Computed values

Q: What does PBEsol+U give for Sb-site Ge (site 2 of 2) in FeGaO$_{6}$Sb$_{2}$ (space group #146) (site fraction 1/6) (remark: doubtful: the moment doesn't fit the electron count, so bands are partly filled on this k-mesh)?
A: The calculated widest gap near the Fermi level is 0.692 eV and the calculated gap between filled and empty levels is 0.000 eV.

Q: What does GFN1-xTB (tight binding) give for Ge-site Sn (site 3 of 3) in ordered Si$_{0.5}$Ge$_{0.5}$ (space group #44) (site fraction 1/15)?
A: The calculated widest gap near the Fermi level is 0.255 eV and the calculated gap between filled and empty levels is 0.255 eV.
As measured, Si0.5Ge0.5 (alloy, amorphous) has an optical gap of 1.43 eV (film, hydrogenated a-Si,Ge:H, about 50 at.% Ge, magnetron sputtered, Tauc plot).

Q: What does r2SCAN meta-GGA give for neutral antisite Bi on the Ti sublattice (6-fold site) in BiNaO$_{6}$Ti$_{2}$ (space group #146) (40-atom supercell)?
A: The calculated widest gap near the Fermi level is 1.248 eV and the calculated gap between filled and empty levels is 0.249 eV.
Measurements on undoped Bi0.5Na0.5TiO3 (rhombohedral perovskite, R3c) find a band gap of 3.3 eV.

Task: estimate the DFT-LDA result for a 2D slab of ordered GaTe$_{0.5}$Se$_{0.25}$S$_{0.25}$.
Answer: calculated widest gap near the Fermi level 1.482 eV and calculated gap between filled and empty levels 1.482 eV

Q: What does PBEsol+U give for vanadium-site Mo in orthorhombic CrO$_{4}$V (dopant: Mo, 16.7%)?
A: The calculated widest gap near the Fermi level is 1.272 eV and the calculated gap between filled and empty levels is 0.000 eV.
In the lab, CrO4V (Cmcm) shows an optical gap of 2.62 eV (from a Tauc plot for direct transitions, at room temperature, by optical absorption, on a pressed polycrystalline pellet).

Q: What does PBE+D3(BJ) give for O-site F in 3R-CuInO$_{2}$ (site fraction 1/14)?
A: The calculated widest gap near the Fermi level is 0.214 eV and the calculated gap between filled and empty levels is 0.000 eV.

Task: estimate the LAK result for Al$_{4}$InN$_{6}$Sc (space group #8).
Answer: calculated widest gap near the Fermi level 3.772 eV and calculated gap between filled and empty levels 3.772 eV

Q: What does PBEsol0 give for As-site Se (site 3 of 5) in Al$_{3}$As$_{5}$Ga$_{3}$Sb (space group #156) (site fraction 1/15)?
A: The calculated widest gap near the Fermi level is 0.336 eV and the calculated gap between filled and empty levels is 0.000 eV.

Q: What does HSE06@PBE give for SSeW (space group #187)?
A: The calculated widest gap near the Fermi level is 1.028 eV and the calculated gap between filled and empty levels is 1.028 eV.
As measured, SSeW (P3m1) has an optical gap of 1.89 eV (film, 1 layer, 4 K, reflectance contrast and photoluminescence).

Task: estimate the GGA-PBEsol result for a neutral Nb interstitial in LaNb$_{2}$O$_{8}$Y (space group #5) (24-atom supercell).
Answer: calculated widest gap near the Fermi level 2.297 eV and calculated gap between filled and empty levels 0.103 eV

Task: estimate the HSE06 hybrid DFT result for Mo-site Nb in 2H-MoSe$_{2}$ ((0001)-oriented, in-plane biaxial strain of +3.6%, 1 of 8 sites doped).
Answer: calculated widest gap near the Fermi level 0.719 eV and calculated gap between filled and empty levels 0.000 eV
Experimentally, undoped MoSe2 (2H, P63/mmc) has a band gap of 1.1 eV (indirect, bulk).

Task: estimate the GGA-PBE result for a neutral Te monovacancy (next to 3 Ge) in a sheet of GeBiSbTe₄ (28-atom supercell).
Answer: calculated widest gap near the Fermi level 0.612 eV and calculated gap between filled and empty levels 0.048 eV

Task: estimate the HSE06 hybrid DFT result for OZn (space group #139) (ε$_{biaxial}$ = -0.8%, strain plane (001)).
Answer: calculated widest gap near the Fermi level 2.648 eV and calculated gap between filled and empty levels 2.648 eV
As measured, unstrained OZn (wurtzite, P63mc) has a band gap of 3.37 eV (bulk).

Task: estimate the HSE06@PBE result for a neutral O vacancy defect (next to 1 Li, 1 Nb and 1 Ta) in ordered LiTa$_{0.5}$Nb$_{0.5}$O$_{3}$ (space group #38) (30-atom supercell).
Answer: calculated widest gap near the Fermi level 3.178 eV and calculated gap between filled and empty levels 2.135 eV

Task: estimate the HSEsol result for a neutral As vacancy defect (next to 3 Al and 1 Ga) in Al$_{2}$As$_{3}$Ga (space group #156) (24-atom supercell) (remark: doubtful).
Answer: calculated widest gap near the Fermi level 0.646 eV, net spin moment of the cell 0.500 μB and largest spin moment on one atom 0.037 μB

Task: estimate the r2SCAN meta-GGA result for Ba substituting for Cs in Cs2FCl (space group R-3m) (under -1.2% of biaxial strain in the (0001) plane (on the ordered crystal's own axes), 1 in 14).
Answer: calculated widest gap near the Fermi level 5.709 eV and calculated gap between filled and empty levels 0.000 eV